Calculated properties

Task: estimate the WC result for a sheet of HfPtS4 (+0.5% biaxial strain in its plane).
Answer: calculated smallest valence-to-conduction band gap at the same k-point 1.109 eV

Task: estimate the PBE0@PBE result for AlB₃N₄ (space group Pm, No. 6).
Answer: calculated smallest valence-to-conduction band gap at the same k-point 5.710 eV

Q: What does GW (G0W0@PBEsol) give for beta-InSe (space group P63/mmc) (at 2 GPa)?
A: The calculated smallest valence-to-conduction band gap at the same k-point is 1.071 eV.
In experiments on InSe (P63/mmc), the band gap is 1.34 eV (as the energy of the lowest free exciton, at 17 K, by optical absorption, on a single crystal).

Q: What does GW (G0W0@PBE) give for rhombohedral SbI₃?
A: The calculated smallest valence-to-conduction band gap at the same k-point is 2.746 eV.
As measured, SbI3 (R-3) has a band gap of 2.3 eV.

Q: What does HSE06@PBE give for GeBi4Te7 (space group P-3m1) (at 6 GPa) (remark: doubtful: the step to a band edge, which was taken from another method's bands, may not hold here)?
A: The calculated smallest valence-to-conduction band gap at the same k-point is 0.473 eV.
When GeBi4Te7 (P-3m1) at ambient pressure is measured, the band gap is 0.21 eV (electrical resistivity).

Task: estimate the DFT (PBE) result for wurtzite GaP (space group P6₃mc, No. 186).
Answer: calculated smallest valence-to-conduction band gap at the same k-point 1.467 eV
In the lab, GaP (P63mc) shows a band gap of 2.19 eV (nanostructure, film, 10 K, photoluminescence excitation).

Q: What does HSE06@PBE give for MgZn5O6 (space group Cm)?
A: The calculated smallest valence-to-conduction band gap at the same k-point is 2.814 eV.

Q: What does GW (G0W0@PBE) give for PtSn₃S₆Se₂ (space group Cm, No. 8)?
A: The calculated smallest valence-to-conduction band gap at the same k-point is 1.271 eV.

Task: estimate the GW (G0W0@PBE) result for wurtzite Si₀.₅Ge₀.₅.
Answer: calculated smallest valence-to-conduction band gap at the same k-point 0.774 eV

Task: estimate the DFT (PBEsol) result for Bi₄ZnMgO₁₂ (space group Pm, No. 6) (-0.8% equibiaxial strain in (001)) (remark: doubtful: the gap is so narrow that the bands may be crossed or inverted).
Answer: calculated smallest valence-to-conduction band gap at the same k-point 0.131 eV

Task: estimate the HSEsol+SOC result for CuAu-I Ga₀.₅Al₀.₅As.
Answer: calculated smallest valence-to-conduction band gap at the same k-point 1.490 eV

Task: estimate the HSE06@PBE result for TaBiPb₂O₆ (space group Pmm2, No. 25).
Answer: calculated smallest valence-to-conduction band gap at the same k-point 2.600 eV

Q: What does r2SCAN meta-GGA give for cristobalite-type BPO₄ (space group I4̄, No. 82) (under uniaxial strain of -0.5% in the [110] direction)?
A: The calculated smallest valence-to-conduction band gap at the same k-point is 8.496 eV.

Q: What does PBEsol+D3 give for GeSi5N8 (space group Pm) (+3% biaxial strain in the (001) plane)?
A: The calculated smallest valence-to-conduction band gap at the same k-point is 3.763 eV.

Task: estimate the HSE06@PBE result for CdTeMoO6 (space group P-421m) (+1% biaxial strain in the (001) plane).
Answer: calculated smallest valence-to-conduction band gap at the same k-point 4.784 eV
Experiment gives unstrained CdTeMoO6 (tetragonal, P-421m) a band gap of 3.59 eV.

Task: estimate the HSE06@PBE result for polar orthorhombic ZrO₂ (-2% equibiaxial strain in (001)).
Answer: calculated smallest valence-to-conduction band gap at the same k-point 5.899 eV
In experiments on unstrained ZrO2 (monoclinic, P21/c), the smallest direct gap is 5.3 eV (electron energy loss spectroscopy).